- GaB3As4 (P-43m): PET-OMat-S (machine-learned potential) alloy formation enthalpy from the F-43m parent compounds GaAs and BAs 175.0 meV atom⁻¹
- ordered Zn0.25Hg0.75Te (P-43m): DFT (PBEsol) incompressibility 44 GPa
- MoTaN (P3m1): DFT (PBEsol) (remark: without LO-TO splitting) highest Γ-point phonon frequency 505 cm-1
- SnSi5 (I-4m2): DFT (r2SCAN) computed bandgap 0.46 eV
- Al3SrBa2Si3H3 (R3): PBE0@PBE computed bandgap 1.67 eV
- Cd2CaAs2 (P-3m1): DFT (PBEsol) G_VRH 31.77 GPa, VRH Young's modulus 80.10 GPa, elastic constant C11 109.9 GPa, elastic constant C12 39.60 GPa, elastic constant C13 30.68 GPa
- CaO, +3% uniaxial strain along [001]: DFT (PBE) computed direct band gap 3.970 eV [observed: unstrained CaO (Fm-3m): smallest direct gap 7.08 eV (assigned to Γ though others put the least direct gap at X, at an unstated temperature)]
- BeCdSSe (P3m1): DFT (PBEsol) formation energy per atom -0.59 eV/atom
- ScGaAl2N4 (P4mm), +2% uniaxial strain along [001]: DFT (PBEsol) elastic constant C33 303.8 GPa, elastic constant C44 205.4 GPa, strain energy E_s 3.155 meV atom⁻¹, uniaxial stress σ (positive in tension) 5.292 GPa, Voigt-Reuss-Hill Poisson ratio ν_VRH 0.199, longitudinal sound velocity v_l (polycrystalline) 9.417 km/s
- Zn2CdTe3 (I-4m2): DFT (PBEsol) formation energy per atom -0.38 eV/atom
- TiZrSi (R3m): SCAN mean density of states in a window of roughly ±0.2 eV centred on E_F 0.447 states/eV per atom, mean Fermi speed 2.526 10⁵ m/s
- AlRhNi (P3m1): MACE-MPA-0 (machine-learned potential) frequency of the lowest Γ-point optical mode (negative values denote imaginary frequencies) 97.22 cm-1
- ordered In0.25Al0.75P (P-4m2), on the lattice of InGa3P4: DFT (PBEsol) m_e* 0.32 m_0
- AlBN2 (R3m), -1% uniaxial strain along [0001]: DFT (PBEsol) (remark: doubtful) lattice thermal conductivity in the c direction at 300 K 39.45 W/(m·K)
- B2PSb (P-4m2), at 8 GPa: DFT (PBEsol) lattice parameter along the a axis 3.370 Å, c lattice constant 4.834 Å, density ρ 5.275 g/cm^3, average distance from each atom to its closest neighbor 2.027 Å, smallest first-neighbour distance of antimony 2.182 Å, largest Sb–ligand distance in the first coordination shell 2.182 Å
- TiSb2 (I4/mcm), +1.5% biaxial strain in the (001) plane, other dimensions held: DFT (PBEsol) average distance from each atom to its closest neighbor 2.892 Å, smallest first-neighbour distance of antimony 2.909 Å, largest Sb–ligand distance in the first coordination shell 2.927 Å
- wurtzite HgS (P63mc): PET-OMAD-S (machine-learned potential) G_VRH 13.30 GPa, VRH Young's modulus 37.07 GPa, ΔE relative to the ZB phase -1.10 meV atom⁻¹, Voigt-Reuss-Hill Poisson ratio ν_VRH 0.394, longitudinal sound velocity v_l (polycrystalline) 3.156 km/s, isotropic aggregate V_S 1.320 km/s [observed: HgS (cinnabar, P3121): longitudinal speed of sound 2.4 km/s, transverse speed of sound 1.27 km/s]
- KF (Fm-3m): rSCAN (remark: doubtful) harmonic average of the effective mass of holes over crystal directions 2.833 m_0
- TaP (P-6m2): DFT (r2SCAN) volume 15.8 Å³ per atom
- Ti2HfC3 (I4/mmm): SevenNet-l3i5 (machine-learned potential) elastic constant C44 151.4 GPa, Voigt-Reuss-Hill Poisson ratio ν_VRH 0.213, longitudinal sound velocity v_l (polycrystalline) 7.792 km/s, isotropic aggregate V_S 4.705 km/s, Debye temperature from elastic wave velocities 693.9 K
- rutile GeO2 (P42/mnm), -3.6% biaxial strain in the (001) plane: DFT (PBE) (remark: without LO-TO splitting) highest Γ-point phonon frequency 828 cm-1 [observed: unstrained GeO2 (rutile, P42/mnm): highest zone-centre phonon 870 cm⁻¹ (single crystal, nonpolarized backscattering Raman)]
- Zn2SnO3 (I4/mmm): DFT (PBEsol) volume 12.2 Å³ per atom
- Cd2SeS (P-4m2): MS2 computed bandgap 1.15 eV
- rocksalt HfC: DFT (PBE) volume 12.6 Å³ per atom
- Nb3WAl2C2 (P3m1): DFT (PBE) mean density of states in a window of roughly ±0.2 eV centred on E_F 0.381 states/eV per atom
- Ga2Li3 (R-3m): DFT (PBE) mean density of states in a window of roughly ±0.2 eV centred on E_F 0.181 states/eV per atom, unscreened plasma energy averaged over polarisation directions 5.719 eV, ab-plane unscreened plasma frequency 5.926 eV, c-axis Drude plasma frequency 5.282 eV, ρ × λ (directional average) 15.27 10⁻¹⁶ Ω m², ρλ figure of merit for basal-plane transport 14.24 10⁻¹⁶ Ω m²
- epsilon-Ti2N, +2.4% biaxial strain in the (001) plane: DFT (PBEsol) ρ(300 K) 25.9 uOhm cm
- GaBPSb (P3m1), +3% biaxial strain in the (0001) plane, other dimensions held: PBEsol+D3(BJ) harmonic average of the effective mass of holes over crystal directions 0.212 m_0
- MoTiGe2 (P4mm): DFT (PBEsol) formation energy per atom -0.36 eV/atom
- α-Ti, +1.6% biaxial strain in the (0001) plane: GFN1-xTB (tight binding) volume 18.5 Å³ per atom [observed: unstrained Ti (P63/mmc): volume 17.66 Å³/atom (diffraction)]
- YCaGeH (P-6m2): DFT (PBEsol) frequency of the lowest Γ-point optical mode (negative values denote imaginary frequencies) -53.32 cm-1
- AlB2-type YB2, +1.5% biaxial strain in the (10-10) plane, other dimensions held: DFT (PBE) mean density of states in a window of roughly ±0.2 eV centred on E_F 0.329 states/eV per atom, mean Fermi speed 6.009 10⁵ m/s